* HfZrCS (space group P-6m2), neutral C interstitial (C_i), periodic cell with 32 atoms: r²SCAN near-Fermi-level density of states (DOS, window half-width ≈ 0.4 eV) 0.245 states/eV per atom
* ordered CdSe0.25S0.75 (space group P-43m): GGA-PBEsol calculated density 5.060 g/cc, average distance from each atom to its closest neighbor 2.544 Å, lattice constant a 5.897 Å, mean S–neighbor distance (4 nearest neighbors) 2.534 Å, mean Se–neighbor distance (4 nearest neighbors) 2.615 Å
* Sc3CuCd3Si2 (space group P-62m): r²SCAN optical reflectance for 589 nm light 51.67 %, refractive index at a wavelength of 589 nm 3.991, k (589 nm) 2.849, refractive index at a wavelength of 193 nm 1.037, k (193 nm) 2.270
* Ru4Au5 (space group I4/mmm): HSE V/N 15.7 Å^3/atom
* TaOsSb, (110) film, film thickness ~13 Å, plane indexed on the ordered lattice, Bi replacing the outermost Sb atoms: r²SCAN near-Fermi-level density of states (DOS, window half-width ≈ 0.2 eV) 0.178 states/eV per atom
* SnPtS2Se2 (space group C2/m), sheet, 2 ML: rev-vdW-DF2 fraction of incident light absorbed by the unsupported film at 589 nm 15.01 %, fraction of incident light absorbed by the unsupported film at 193 nm 21.19 %
* Sc5Bi3O4S8 (space group Imm2): rev-vdW-DF2 heat of formation -1.84 eV/atom
* CsTaAs2O8 (space group C2/m): HSE (remark: doubtful: two programs disagree under PBEsol) conduction-band effective mass 1.05 mₑ
* Mn3Co (space group Fm-3m): r²SCAN (remark: doubtful) near-Fermi-level density of states (DOS, window half-width ≈ 0.4 eV) 0.739 states/eV per atom, spin polarization around the Fermi energy 36.47 %, maximum site-projected spin moment 3.225 μ_B
* Sr2Ir2Sn (space group C2/c), (100) surface, 9.9 Å film: HSE vacuum work function 2.98 eV
* Cs2LiCdF6 (space group Fm-3m): GGA-PBEsol theoretical energy band gap 0.00 eV
* CrNi2 (space group I4/mmm): GGA-PBEsol near-Fermi-level density of states (DOS, window half-width ≈ 0.4 eV) 1.139 states/eV per atom
* InAl2P2As (10-10) (space group P63mc), 3.5 Å thick film: GGA-PBEsol surface energy 0.58 J m-2
* Sc3ZnAl3Ge2 (space group P-62m): HSE near-Fermi-level density of states (DOS, window half-width ≈ 0.2 eV) 0.356 states/eV per atom
* ordered MoSe0.5Te1.5 (space group C2/m): HSE theoretical smallest direct gap 1.418 eV, hole effective mass (harmonic mean over directions) 1.691 mₑ
* half-Heusler VCoGe: WC theoretical energy band gap 0.69 eV
* alpha-TeVO4 (001), 18.1 Å thick film: HSE12 theoretical energy band gap 3.22 eV
* NdRu2Ge2 (space group I4/mmm), (100) surface, 4.2 Å film: GGA-PBEsol surface energy 1.95 J m-2
* MgCuSb (10-10) (space group P63mc), 15.0 Å thick film: GGA-PBEsol vacuum work function 4.42 eV
* SnHgSe2 (space group R3m): SevenNet-l3i5+D3(BJ) (machine-learned potential) stiffness matrix element C44 2.27 GPa, ν (Hill average) 0.412
* Sr3V2O8 (space group R-3m), Rh substituting for Sr (10-fold site), 1 in 6: r²SCAN+D3(BJ) (remark: doubtful) theoretical largest spacing between adjacent energy levels near the Fermi level 1.236 eV [lab value: undoped Sr3V2O8 (R-3m): optical gap 3.75 eV (powder, diffuse reflectance edge)]
* Ge2Si2C (space group Cm), neutral Ge vacancy (V_Ge) (next to 1 C), periodic cell with 50 atoms: AM05 near-Fermi-level density of states (DOS, window half-width ≈ 0.4 eV) 0.154 states/eV per atom
* ZrGeSeTe3 (space group Cmc21), sheet, 2 ML: HSE06+D3 cleavage energy Ecl 0.26 J m-2
* SrCaZn2Cl8 (space group I-4): MS0 conduction-band effective mass 0.45 mₑ